Simulation summary

## trigonal ordered CrW0.5Mo0.5N2 (P3m1), ordered, space group P3m1, 4% unlike pairs
MACE-MPA-0 (machine-learned potential) results
volume per atom: 9.2 Å³ per atom

## tetragonal LaNiBN (P4/nmm), under biaxial strain of +0.8% in the (110) plane
DFT (PBEsol) results
volume per atom: 12.8 Å³ per atom
observed: unstrained LaNiBN (P4/nmm): volume 13.29 Å³/atom (diffraction)

## tetragonal GeC3 (P-4m2)
SCAN results
volume per atom: 8.5 Å³ per atom

## cubic Li2InSn (Fm-3m)
AM05 results
volume per atom: 19.0 Å³ per atom